Calculated properties

Compound	Space group	System	Functional	Remark	Result	expt.
HfWN₂ (hafnium tungsten nitride)	#187	-	r²SCAN	-	lowest optical phonon frequency at Γ (imaginary shown as negative) 126.2 1/cm	-
cubic AlP	-	at 2 GPa	PBEsol on HSE06 bands+SOC	-	directionally averaged electron mobility at 300 K 553.8 cm²/Vs; one-third of the trace of the hole mobility tensor at 300 K 99.12 cm²/Vs	AlP (zincblende, F-43m) at ambient pressure: electron mobility 80 cm²/(V s) (300 K, high purity)
rock-salt BaSe	-	-1.5% uniaxial strain along [110], other dimensions held	HSE06@PBE	-	calculated direct band gap 2.876 eV	unstrained BaSe (NaCl structure, Fm-3m): smallest direct gap 3.66 eV (2 K, at X)
cubic ZnS	-	-1% biaxial strain in the (001) plane	HSE	-	calculated Eg 3.50 eV	unstrained ZnS (zinc blende, F-43m): band gap 3.68 eV (direct, bulk)
PtP₂ (platinum phosphide)	#205	on the lattice of NiP2	GGA-PBEsol	-	calculated direct band gap 1.741 eV	-
TiHfCP	#156	-	GGA-PBEsol	-	B0 183 GPa	-
marcasite FeS₂	#58	-	HSE	-	calculated direct band gap 2.740 eV	-
α-KHF₂	#140	at 16 GPa	GGA-PBEsol	without LO-TO splitting	top zone-centre optical mode 2072 1/cm	KHF2 (I4/mcm) at ambient pressure: highest zone-centre phonon 1450 cm⁻¹ (infrared absorption between 90 and 293 K)
rhombohedral LaOF	-	-	LDA	-	calculated direct band gap 4.160 eV	-
β-Mg₂Si	-	-2.25% biaxial strain in the (001) plane, other dimensions held	SevenNet-l3i5 (machine-learned potential)	-	E_strain 9.381 meV/atom; average in-plane stress (σxx + σyy)/2 (tensile > 0) -3.267 GPa	-
TlCl (thallium chloride)	#225	-	GW (G₀W₀@LDA)	-	calculated direct band gap 3.951 eV	TlCl (Pm-3m): smallest direct gap 3.42 eV
zinc-blende CdSe	F-43m	-	AM05	-	calculated Eg 0.56 eV	band gap 1.7 eV (sphalerite, 300 K, direct)